Calculated properties

1. Ni6SnSe2 [I4mm], (100) surface, 3.6 Å film: HSE06 density of states within about 0.2 eV of the Fermi level 0.396 states/eV per atom
2. AlHfNbO6 [P42nm, tetragonal], neutral vacancy on the niobium sublattice (V_Nb), 36-atom host supercell, chemical potentials taken from the elemental phases: r²SCAN+rVV10 formation energy 17.16 eV
3. AgInSeTe [R3m, rhombohedral]: MACE-MPA-0 (machine-learned potential) volume 32.2 Å³/atom
4. CsBrF6 [R-3m, rhombohedral], bromine-site iodine (I_Br), sublattice concentration 1/4: revTPSS (remark: doubtful: it includes the strain energy of another functional's geometry) substitution energy -3.59 eV
5. Sr5Bi3 [P63/mcm]: HSEsol density of states within about 0.4 eV of the Fermi level 0.238 states/eV per atom
6. PbSe2 [I4/mcm, tetragonal]: r2SCAN lattice constant a 6.477 Å, lattice constant c 7.804 Å, density 7.408 g/cm³, mean distance to the nearest neighbour 2.653 Å, shortest distance between two atoms 2.377 Å; vs lab value: a = 6.427, c = 7.703 Å (powder X-ray diffraction)
7. Ca2Ti2SnO8 [C2/m]: rigid-ion Morse (force field) volume 13.1 Å³/atom
8. BaSrRu2O6 [Imm2, orthorhombic]: MACE-MPA-0 (machine-learned potential) formation energy -1.88 eV/atom
9. Cd2SnSe4 [I-4], V substituting for Sn, 1 in 5: TASK net spin moment of the cell 1 μB, largest spin moment on one atom 1.420 μB
10. Au2Ag3Cu2 (100) [Cmmm, orthorhombic], film thickness 10.2 Å: HSE06 (remark: doubtful: it includes the strain energy of another functional's geometry) surface energy 0.97 J/m2
11. BaSrSO [I-4m2, tetragonal]: PBEsol hole mass (harmonic mean over directions) 0.662 m_e, highest zone-centre vibration of the computed cell 366.6 cm⁻¹
12. YScCTe (11-20) [P63mc, hexagonal], film thickness 5.5 Å: PET-OMAD-S (machine-learned potential) surface energy 1.24 J/m2
13. Pd2AuSn [P4/mmm, tetragonal], neutral vacancy on the gold sublattice (V_Au), 32-atom host supercell, chemical potentials taken from the elemental phases: PET-OMat-S (machine-learned potential) formation energy 0.45 eV
14. ScGe2TaO8 [I-4m2, tetragonal]: HSE06 lattice constant a 6.569 Å, lattice constant c 6.194 Å
15. La2Au3Al4Ge [C222], Ga substituting for Al (site 3 of 3), 1 in 12: r2SCAN density of states within about 0.4 eV of the Fermi level 0.379 states/eV per atom
16. Y3Co2Sn3 [C2/m, monoclinic]: PBEsol bulk modulus 82 GPa
17. Zn6SeTe5 [Cm, monoclinic], neutral vacancy on the tellurium sublattice (V_Te) (site 5 of 5), 36-atom host supercell: PBEsol calculated widest gap near the Fermi level 1.067 eV, calculated gap between filled and empty levels 1.067 eV
18. Y6Ge2As3Se [P-1, triclinic], neutral selenium-on-germanium antisite (Se_Ge), 36-atom host supercell: r2SCAN mean outward shift of the defect site's first shell of neighbours 0.043 Å, largest shift of a host atom 0.092 Å
19. Mn5Si [P4/mmm, tetragonal]: MACE-MPA-0 (machine-learned potential) shear modulus (Hill average) 83.74 GPa, Young's modulus (Hill average) 215.7 GPa, elastic constant C11 214.7 GPa, elastic constant C12 140.9 GPa, elastic constant C13 144.1 GPa, elastic constant C33 240.3 GPa
20. V3Ru (110) [Fm-3m, cubic], film thickness 10.4 Å: HSE06 calculated band gap 0.00 eV
21. La2Zn4SnGe3 [P-4m2], neutral Sn-on-Ge antisite (4-fold site), 30-atom cell, from the pure elements: r²SCAN+SOC formation energy 0.19 eV
22. Na2PbI4 [Cmmm, orthorhombic], lead-site tin (Sn_Pb), x_Sn = 12.5%: HSE06 lattice constant a 9.220 Å, lattice constant b 13.13 Å, lattice constant c 4.615 Å, mean distance from the doped site to its 6 nearest neighbours 3.197 Å, change in volume per atom -0.165 %
23. La2Sc2Ge2N (100) [I4/mmm, tetragonal], film thickness 6.5 Å: HSE06 (remark: doubtful: it includes the strain energy of another functional's geometry) surface energy 1.46 J/m2
24. Mg2Y3Sc [P4/mmm, tetragonal]: MACE-MPA-0 (machine-learned potential) bulk modulus 42 GPa